[PBE0@PBE] MgZnO2 (R-3m), (11-20) surface, 6.1 Å film: calculated direct band gap = 3.458 eV; vs measured: MgZnO2 (alloy, P63mc): band gap = 4.5 eV (film)
[PET-OMat-S (machine-learned potential)] V2CrTa3C6 (P-6): average volume per atom = 10.9 Å³ per atom